| crystal | symmetry | case | functional | result | expt. |
|---|---|---|---|---|---|
| CsCu4Se3 | #123 | - | r2SCAN | formation energy -0.46 eV atom⁻¹ | - |
| Sr2Ni5O12 | #2 | spin polarisation off | r²SCAN+rVV10 | atomic volume 11.9 Å^3/atom | - |
| OsB3 | #187 | - | r2SCAN | atomic volume 8.3 Å^3/atom | - |
| Mo7O(P2O7)6 | P1 | - | r²SCAN+U | formation energy -2.31 eV atom⁻¹ | - |
| Fe5O8 | #166 | transition: Curie | r²SCAN linear response, Monte Carlo | linear-response Curie temperature TC 1112 K | - |
| Mn2Se3 | #71 | - | r2SCAN | magnetization M 1.60 μ_B/atom | - |
| YNiIn2 | #63 | - | PBE | magnetization M 0.00 μ_B/atom | - |
| Na2NiP2 | Cmcm | - | HSE06 | computed band gap 1.01 eV | - |
| Ra4Cu3TeO12 | #12 | - | r2SCAN | computed band gap 0.74 eV | - |
| LiCrTiO4 | #115 | - | r²SCAN+U | calculated density 3.92 g/cm^3; decomposition energy (negative if stable) 8 meV per atom | - |
| RbGaH2 | #63 | - | r2SCAN | atomic volume 20.0 Å^3/atom | RbGaH2 (Pnma): volume = 19.94 Å³/atom (298 K, diffraction) |
| RbPt4Sb2 | #65 | - | r2SCAN | atomic volume 23.8 Å^3/atom | - |